Mn2NiSi (I-4m2) by PET-OMat-S (machine-learned potential) => energy of formation -0.34 eV/atom
AgCuCl₂ (R3̄m) by PBE+D3 (remark: doubtful: it includes the strain energy of another functional's geometry) => energy of formation -0.42 eV/atom
K₂MoO₄ (Fd3̄m) by GGA-PBE => energy of formation -2.17 eV/atom; vs experimental value: K2MoO4 (C2/m): formation enthalpy -1498 kJ/mol, or -2.218 eV/atom (298.15 K)
ordered Sn₀.₂₅Ge₀.₁₂₅Si₀.₆₂₅ (Cm) by PBE+rVV10L (remark: doubtful: it includes the strain energy of another functional's geometry) => energy of formation 0.13 eV/atom
ZrTaNb2N4 (P4/mmm) by SevenNet-0 (machine-learned potential) => energy of formation -1.14 eV/atom
TlInTe₅ (C2) by MACE-MPA-0 (machine-learned potential) => energy of formation -0.16 eV/atom
TaRe₃S₄Te₄ (R3m) by r²SCAN+SOC (remark: doubtful: it includes the strain energy of another functional's geometry) => energy of formation -0.53 eV/atom
Nd3CoGe2 (Pnma) by GGA-PBE => energy of formation -0.66 eV/atom
ordered Al₀.₅In₀.₅N (Pmma) by rev-vdW-DF2 => energy of formation -0.24 eV/atom
Pb₂HfNbS₆ (Pmm2) by LDA (remark: doubtful: it includes the strain energy of another functional's geometry) => energy of formation -0.95 eV/atom
Sr3CoTaO7 (Aea2) by PBE+U => energy of formation -2.95 eV/atom
TaWSe₂Te₂ (P3m1) by r²SCAN (remark: doubtful: it includes the strain energy of another functional's geometry) => energy of formation -0.48 eV/atom
PtCoNi₂Ge₂Si₂ (Pm) by r²SCAN (remark: doubtful: it includes the strain energy of another functional's geometry) => energy of formation -0.38 eV/atom
AlN (P6̄m2) by PET-OMAD-S (machine-learned potential) (remark: doubtful: it includes the strain energy of another functional's geometry) => energy of formation -1.01 eV/atom; vs experimental value: AlN (hexagonal, P63mc): formation enthalpy -318 kJ/mol (298.15 K)
NiCu₂ (Fm3̄m) by r²SCAN => energy of formation 0.49 eV/atom
ordered HgS₀.₅Te₀.₅ (P3m1) by PET-OMat-S (machine-learned potential) => energy of formation -0.11 eV/atom
Sr₂CoAu₂O₆ (I4/mmm) by PBE+U => energy of formation -1.55 eV/atom
Zr₃Ge₃N₈ (C2) by LDA (remark: doubtful: it includes the strain energy of another functional's geometry) => energy of formation -1.04 eV/atom
fluorite-type PtAl₂ (Fm3̄m) by GGA-PBE => energy of formation -0.90 eV/atom; vs experimental value: formation enthalpy -252 kJ/mol (quoted from the de Boer and Pretorius compilations)
ZnHgSeTe (P3m1) by MS2 (remark: doubtful: it includes the strain energy of another functional's geometry) => energy of formation -0.32 eV/atom
YNb (Cm) by GGA-PBE => energy of formation 0.30 eV/atom
WSn₂ (P6₄22) by r²SCAN (remark: doubtful: it includes the strain energy of another functional's geometry) => energy of formation 0.57 eV/atom
YScGaN₃ (Imm2) by r²SCAN => energy of formation -1.35 eV/atom
ordered In₀.₇₅Ga₀.₂₅Te (I422) by GGA-PBEsol => energy of formation -0.21 eV/atom
LaPd₂P₂ (I4/mmm) by GGA-PBEsol => energy of formation -1.08 eV/atom
Zr₃CN (R3c) by GGA-PBE => energy of formation -1.06 eV/atom
ordered GaSb₀.₇₅As₀.₂₅ (P4̄3m) by MACE-MPA-0 (machine-learned potential) => energy of formation -0.19 eV/atom
IrPt₃GeSi₃ (Pm) by PET-OMat-S (machine-learned potential) => energy of formation -0.63 eV/atom
NbTi₂ReS₈ (P3m1) by PBE+D3(BJ) => energy of formation -1.03 eV/atom
BiPS₃, 2D form by PET-OMat-S (machine-learned potential) => energy of formation -0.14 eV/atom
BaAl₂ (P4/nmm) by GGA-PBEsol => energy of formation -0.26 eV/atom
Pb2SnTiSe6 (Pmm2) by r²SCAN+rVV10 (remark: doubtful: it includes the strain energy of another functional's geometry) => energy of formation -0.59 eV/atom